Calculated properties

Task: estimate the r2SCAN meta-GGA result for Pt₃Ge (space group C2/m, No. 12).
Answer: energy of formation -0.32 eV/atom

Q: What does r2SCAN meta-GGA give for the Hf₂Pb₂N (0001) surface (space group P3̄m1, No. 164)?
A: The work function is 4.43 eV.

Task: estimate the a learned potential, on slabs that it relaxed and DFT didn't result for Ba2LaIn4B4N4 (space group P-6m2).
Answer: mean surface energy of the equilibrium shape, from slabs that a learned potential relaxed and DFT didn't 0.27 J/m², share of the equilibrium shape on its main form of face, from slabs that a learned potential relaxed and DFT didn't 83 %, flatness of the equilibrium shape, from slabs that a learned potential relaxed and DFT didn't 9.53, elongation of the equilibrium shape, from slabs that a learned potential relaxed and DFT didn't 1 and sphericity of the equilibrium shape, from slabs that a learned potential relaxed and DFT didn't 0.46

In the lab, PbO (P4/nmm) shows a volume of 19.88 Å³/atom (300 K, diffraction).
Task: estimate the r2SCAN meta-GGA result for PbO (space group P4/nmm).
Answer: volume 21.2 Å³/atom

Task: estimate the r2SCAN meta-GGA result for the Ca₃MoO₆ (21̄1̄6) surface (space group R3, No. 146).
Answer: surface energy 1.04 J/m2

Q: What does r2SCAN meta-GGA give for the (010) surface of Zr2Se3 (space group C2/m)?
A: The surface energy is 0.55 J/m2.

Task: estimate the r2SCAN meta-GGA result for the anticotunnite Li₂O (001) surface.
Answer: ionization energy 3.96 eV

Task: estimate the DFT (PBEsol) result for CaHf₄N₆ (space group Cmcm, No. 63).
Answer: net moment 0.00 μB/atom

Task: estimate the r2SCAN meta-GGA result for the delta-Ni₂Si (210) surface (non-spin-polarized).
Answer: surface energy 1.88 J/m2

Task: estimate the r2SCAN meta-GGA result for the TaCuGa₂ (101) surface (space group P4/mmm, No. 123).
Answer: work function 4.33 eV

Task: estimate the r2SCAN+rVV10 result for Pt₂ZnAl (space group P2₁, No. 4).
Answer: density 13.91 g/cm³, energy above competing phases 69 meV/atom, cohesive energy 5.22 eV/atom and states at Fermi level 0.33 per eV per atom

Task: estimate the r2SCAN+rVV10 result for the InSbSe₃ (0001) surface (space group P321, No. 150).
Answer: ionization energy 5.94 eV

Q: What does r2SCAN meta-GGA give for the CsSrBr₃ (010) surface (space group Pnma, No. 62)?
A: The surface energy is 0.20 J/m2.

Task: estimate the r2SCAN meta-GGA result for Co₃Ni₂AuTe₂ (space group P3m1, No. 156).
Answer: shear modulus 8 GPa and Young's modulus 22 GPa

Q: What does r2SCAN meta-GGA give for BaCaMgH₆ (space group R3, No. 146)?
A: The volume is 15.8 Å³/atom.

Q: What does r2SCAN meta-GGA give for Zr₃₆O₃₇ (space group Amm2, No. 38)?
A: The volume is 12.8 Å³/atom.